Calculated properties

## In₂CuAsS₂ in I-4m2
PBE+D3(BJ) results
volume per atom: 23.6 Å3/atom

## barium strontium titanium oxide (BaSrTi₂O₆) in Amm2, (001) in-plane biaxial strain of -1.5%
PET-MAD-S 1.6 (machine-learned potential) results
volume per atom: 12.4 Å3/atom

## indium aluminum antimonide (InAlSb₂) in P3m1, (0001) in-plane biaxial strain of -1.5%
PET-OMAD-S (machine-learned potential) results
volume per atom: 31.1 Å3/atom

## scandium indium aluminum nitride (ScIn₃Al₂N₆) in Cm
PET-OMAD-S (machine-learned potential) results
volume per atom: 13.5 Å3/atom

## indium gallium aluminum oxide (InGaAl₂O₆) in R3, (0001) in-plane biaxial strain of +1.2%
MACE-MPA-0 (machine-learned potential) results
volume per atom: 10.2 Å3/atom

## zirconium silver copper silicide (Zr₂AgCuSi₄) in P-4m2, -1% strain applied along the [110] axis
PET-OMat-S (machine-learned potential) results
volume per atom: 16.3 Å3/atom

## SiGe in P3m1, (0001) in-plane biaxial strain of +2%
Tersoff (force field) results
volume per atom: 21.9 Å3/atom

## calcium hafnium aluminum carbide (Ca₃Hf₃Al₂C₂) in P-4m2
RPBE results
volume per atom: 21.1 Å3/atom

## In₄PAs₂Sb in Amm2, +1.6% strain applied along the [010] axis
PBE results
volume per atom: 30.7 Å3/atom

## MgZnSe2 in R3m
LAK results
volume per atom: 25.1 Å3/atom

## WZ GaAs
LDA results
volume per atom: 22.3 Å3/atom
lab value: GaAs (F-43m): volume 22.59 Å³/atom (diffraction)

## K2SnGeCl6 in Pm
LDA results
volume per atom: 26.6 Å3/atom

## HfSTe in P3m1
LDA results
volume per atom: 24.2 Å3/atom

## SnPbSi2Ge4 in I-4, +1% biaxial strain in the (001) plane
GFN1-xTB (tight binding) results
volume per atom: 26.3 Å3/atom

## CdAl2Te4 in Fd-3m
MACE-MPA-0+D3(BJ) (machine-learned potential) results
volume per atom: 28.8 Å3/atom

## Mg₄Sb₂O₉ in P-3c1
PET-MAD-S 1.6 (machine-learned potential) results
volume per atom: 10.8 Å3/atom

## 1T-HfSe₂, (0001) in-plane biaxial strain of -1.5%
SevenNet-0+D3(BJ) (machine-learned potential) results
volume per atom: 23.6 Å3/atom

## intermetallic WCo₂Al in P4/mmm
LDA results
volume per atom: 11.7 Å3/atom

## lithium niobium oxide (Li₄NbO₄) in I4/m, +1.5% strain applied along the [100] axis
PBE results
volume per atom: 10.9 Å3/atom

## Y3Si6N11 in P4bm
PET-OMAD-S (machine-learned potential) results
volume per atom: 11.8 Å3/atom

## tin oxide (SnO₂) in P3₂21
PBEsol+D3 results
volume per atom: 15.1 Å3/atom
lab value: SnO2 (P42/mnm): volume 11.92 Å³/atom (diffraction)

## D019 Co₃Mo
r2SCAN results
remark: doubtful
volume per atom: 11.3 Å3/atom
lab value: volume 11.69 Å³/atom (diffraction)

## B1 LiBr
PW91 results
volume per atom: 20.9 Å3/atom
lab value: volume 20.81 Å³/atom (diffraction)

## Ir5Rh in Pmm2
MACE-MPA-0 (machine-learned potential) results
volume per atom: 14.4 Å3/atom